* 4H-germanium, substitutional In (site 2 of 2), x_In = 3.12%: GFN1-xTB (tight binding) calculated HOMO-LUMO gap 0.000 eV
* Fe2CoNi intermetallic in P4/mmm, (110)-oriented surface, t_film = 4.1 Å: PBEsol (remark: doubtful: the cells may differ in a second way, such as a distortion that only some of them made, so their differences needn't come from the stated change) electronic density of states near the Fermi level (within about 0.2 eV) 0.726 states/eV per atom, spin polarization ratio near the Fermi energy -58.91 %
* ThCr2Si2-type BaZn2P2(100) surface, t_film = 7.9 Å: PBEsol VBM depth below vacuum 3.78 eV [experiment: BaZn2P2 (I4/mmm): ionisation energy = 4.9 eV (powder, photoelectron yield spectroscopy)]
* strontium scandium hafnium germanide (SrSc2HfGe2) in I4mm, neutral antisite Sc on the Sr sublattice, periodic cell with 30 atoms: PBE (remark: doubtful: the average over energy may be far from the value at the Fermi level itself, and can even change the other way) electronic density of states near the Fermi level (within about 0.4 eV) 1.004 states/eV per atom
* 3C-carborundum(110) surface, 7.8 Å slab, dangling bonds saturated with H: PBEsol electron affinity (EA) 3.15 eV
* GeSi4 in C2, neutral Si interstitial, 30-atom cell, Ge-rich: PBE (remark: doubtful: it includes the strain energy of another functional's geometry) formation energy E_f 4.06 eV
* silver copper tin selenide (AgCuSnSe3) in Cm, (010)-oriented surface, t_film = 8.3 Å: PBE VBM depth below vacuum 5.12 eV
* Y2ScAlN4 in R3m, (11-20) surface, 4.9 Å film: PBEsol electron affinity (EA) 2.97 eV
* rhenium cobalt boride (ReCoB), (100)-oriented film, t ≈ 8 Å, outermost Co atoms replaced with Au: r²SCAN work function Φ 5.31 eV
* hafnium titanate(100) surface in P-421m, t_film = 9.5 Å: PBEsol (remark: doubtful: it includes the strain energy of another functional's geometry) surface energy per unit area 1.14 J m⁻²
* In3PAsSb(010) surface in Imm2, t_film = 8.9 Å: PBE+D3(BJ) VBM depth below vacuum 4.68 eV
* cadmium(II) telluride: LDA (remark: doubtful) mean high-frequency relative permittivity 10.10, direction-averaged n(0) 3.178 [experiment: electronic permittivity = 7.1, refractive index = 2.67 (below the gap)]